Formula; Symmetry; System; Theory; Remark; Result; experiment
GaNi4Ge3; Im-3m, cubic; -; optB86b-vdW; -; density of states within about 0.2 eV of the Fermi energy 0.446 states/eV per atom; -
Al3Rh2; P-3m1, trigonal; -; r²SCAN; -; volume per atom 15 A^3/atom; -
Sb3Al2AsN2P2; Cm, monoclinic; cell parameters taken from In3Al2AsN2P2; AM05; -; density of states within about 0.2 eV of the Fermi energy 0.274 states/eV per atom; -
AlZnAsS; R3m, rhombohedral; biaxial ε∥ = +3%, (10-10) plane; LDA; -; calculated band-gap energy 0.7 eV; -
Al3PAsSb; Cm; +4.5% shear strain between [010] and [001]; r²SCAN; -; "energy relative to the unstrained structure 6.800 meV per atom; τ_shear 2.006 GPa"; -
Zn2Cd3MgSe6; P3m1, trigonal; -; r²SCAN; -; volume per atom 26 A^3/atom; -
ZrHf2Sc9; Immm, orthorhombic; -; BEEF-vdW; -; "density of states within about 0.4 eV of the Fermi energy 1.571 states/eV per atom; ΔH_mix relative to Sc3Zr (I4/mmm) and Sc3Hf (I4/mmm) 0.179 meV per atom"; -
Al2InN3; P3m1, trigonal; -3% strain applied along the [0001] axis; LDA; -; calculated band-gap energy 1.5 eV; -
α-yttrium trialuminide; -; -; HSE06; doubtful; density of states within about 0.2 eV of the Fermi energy 0.273 states/eV per atom; -
InAlMgSe4; Imma, orthorhombic; -; optB86b-vdW; -; calculated band-gap energy 1.0 eV; -
CrB; Cmcm; -; GGA-PBEsol; -; "lattice parameter along the a axis 2.893 Å; unit cell dimension b 7.773 Å; c-axis length 2.894 Å; ρ 6.410 g/cm³; mean NN distance 1.953 Å"; a = 2.972, b = 7.865, c = 2.93 Å (powder, X-ray diffraction, on the paper's own axes), density = 6.14 g/cm³
HfAgCsF6; P312, trigonal; +4.5% shear, axes [1-100] and [11-20]; PET-OMat-S (machine-learned potential); -; lowest zone-centre optic mode frequency (negative when imaginary) 28.98 cm-1; -
Ag2SiSe3; C2/c, monoclinic; -; LDA; doubtful: it includes the strain energy of another functional's geometry; E_f -0.1 eV per atom; -
In8P7As; R3m, rhombohedral; -; PET-OMAD-S (machine-learned potential); -; "elastic stiffness constant C44 26.72 GPa; νH 0.291; Vickers hardness HV from an empirical formula 4.630 GPa; polycrystalline longitudinal sound velocity 4.619 km s⁻¹; speed of sound (shear waves, polycrystal) 2.507 km s⁻¹; Debye temperature ΘD from the average sound velocity 282.0 K"; -
wurtzite MgS; P63mc; -; r²SCAN; -; calculated band-gap energy 4.1 eV; -
platinum digermanide; Fm-3m, cubic; -; rev-vdW-DF2; -; volume per atom 19 A^3/atom; PtGe2 (Pnnm): volume = 17.39 Å³/atom (diffraction)